Crystal; Space group; System; Method; Remark; Result; measured
MgTe; F-43m; -3% biaxial strain in the (111) plane, other dimensions held; GLLB-SC; -; theoretical band gap 4.5 eV; unstrained MgTe (zincblende, F-43m): band gap 3.4 eV (direct, low temperature)
ClF; P21/c; at 4.5 GPa; r²SCAN+D3(BJ); -; volume 15 Å³/atom; -
YCuSnSeS2; Cc; -; r2SCAN; -; theoretical band gap 1.5 eV; -
BaEu4Na; P4/mmm; -; PBEsol; -; "transverse speed of sound in a polycrystal 1.259 km/s; elastic Debye temperature 120.5 K"; -
LaTi2InC; P4/mmm; -; LDA; -; "density of states within about 0.2 eV of the Fermi level 0.990 states/eV per atom; spin polarisation near the Fermi level 10.30 %; largest spin moment on one atom 0.232 μB"; -
Li3InMn4Sn4; I4mm; -; MACE-MPA-0 (machine-learned potential); -; volume 20 Å³/atom; -
HfTiCoNi; Amm2; on the lattice of HfZrCoNi; r²SCAN+rVV10; -; "density of states within about 0.2 eV of the Fermi level 0.906 states/eV per atom; mean Fermi velocity 2.529 10⁵ m/s"; -
GeLi2O3; P2_12_12_1, no. 19; -; PBEsol; -; static dielectric constant 8; GeLi2O3 (Cmc21): static permittivity 6.36 (powder, Hakki-Coleman microwave resonator)
magnesium copper tin selenide (MgCu2SnSe4); I-4, no. 82; +4.5% shear, axes [110] and [001]; r2SCAN; -; theoretical smallest direct gap 0.210 eV; -
SbGaPAs; R3m; -; PBEsol+D3(BJ); -; density of states within about 0.2 eV of the Fermi level 0.123 states/eV per atom; -
ZrPtSSe3; P3m1; +2.25% biaxial strain in the (0001) plane; r²SCAN+D3(BJ); without LO-TO splitting; highest zone-center phonon frequency 303 cm-1; -
S3SeTe2Zn6; P3m1, no. 156; -; r²SCAN+rVV10; -; mean electron effective mass 0.16 m_e; -
Ga-Al-Bi compound Ga6AlBi7; R3m, no. 160; -; PET-MAD-S 1.6 (machine-learned potential); "metallic, and in good metals electrons carry most of the heat; the lattice part leaves out scattering by electrons, so may be too high"; "lowest optical phonon at the zone centre (negative if imaginary) 19.11 cm⁻¹; mean lattice thermal conductivity at 300 K 16.32 W/(m K); lattice thermal conductivity across the c axis at 300 K 17.16 W/(m K); lattice thermal conductivity along the c axis at 300 K 14.63 W/(m K); mean lattice thermal conductivity at 300 K with a single isotope of each element 16.39 W/(m K)"; -
Cl2HK3; P-3m1, no. 164; -; GAM; -; elastic Debye temperature 242.3 K; -
WRuAg2; Ama2; -; PBEsol; -; volume 16 Å³/atom; -
scandium titanium nitride (Sc2TiN3); Immm, no. 71; -; HSE06; -; density of states within about 0.2 eV of the Fermi level 0.188 states/eV per atom; -